Simulation summary

Cu2CdSiSTe3 (space group Cm) | r2SCAN | volume 25.5 Å³/atom
Be5NbO6 (space group C2/m) | PBEsol | volume 7.6 Å³/atom
SnSi2 (space group Imma) | mBEEF | volume 24.1 Å³/atom
Co2NiCu3Sn6 (space group R-3), pressure: 4 GPa | HSE06 | volume 17.0 Å³/atom
wolframite-type nickel tungstate, -1% biaxial strain parallel to (001) | r²SCAN+rVV10 (remark: not the ground state) | volume 10.4 Å³/atom; vs expt.: unstrained NiWO4 (P2/c): volume 10.65 Å³/atom (diffraction)
orthorhombic silver aluminate | HSE06 | volume 12.8 Å³/atom; vs expt.: volume 12.73 Å³/atom (diffraction)
LiScPtSn (space group F-43m) | AM05 | volume 16.7 Å³/atom
K2Li2SeTe (space group P4mm), +2.4% uniaxial strain along [110] | LDA | volume 25.3 Å³/atom
InSeO3F (space group P21/m) | HSE06 | volume 15.1 Å³/atom
CaHgI2 (space group R-3m) | PBEsol | volume 40.1 Å³/atom
ordered Mo0.75W0.25O3 (space group P1), -3% biaxial strain parallel to (001) | PBEsol | volume 12.9 Å³/atom
Pb4SnS4Se (space group R-3m) | PBE0 | volume 26.8 Å³/atom
aluminum arsenide (AlAs), -0.75% biaxial strain parallel to (110) | r2SCAN | volume 22.6 Å³/atom; vs expt.: unstrained AlAs (F-43m): volume 22.67 Å³/atom (diffraction)
VTiSiC3 (space group P3m1) | HISS | volume 11.3 Å³/atom
V2Pt3Pd (space group Pmm2) | vdW-DF-cx | volume 14.2 Å³/atom
SnPb2Se3 (space group P-3m1) | vdW-DF-C09 | volume 28.6 Å³/atom
YZnAsO (space group R-3m) | BLYP | volume 18.6 Å³/atom
Sc2CoNi5B4 (space group Cmmm) | MACE-MPA-0 (machine-learned potential) | volume 10.4 Å³/atom
In3Ga3Sb2P4 (space group Cm) | HSE12 | volume 25.4 Å³/atom
GaGeO3 (space group P-31m), uniaxial strain ε = -3.6% along [11-20] | LDA | volume 11.9 Å³/atom
MgIrGa (space group I4mm), +1% biaxial strain parallel to (001) | PET-OMat-S (machine-learned potential) | volume 15.7 Å³/atom
CaNiGa6 (space group P4/mmm) | MACE-MPA-0 (machine-learned potential) | volume 18.5 Å³/atom
Ca2MgNP (space group P4/mmm) | PBEsol | volume 18.3 Å³/atom
titanium dioxide(B) (space group C2/m), uniaxial strain ε = +0.5% along [001] | GFN1-xTB (tight binding) | volume 10.6 Å³/atom; vs expt.: unstrained TiO2 (P42/mnm): volume 10.39 Å³/atom (diffraction)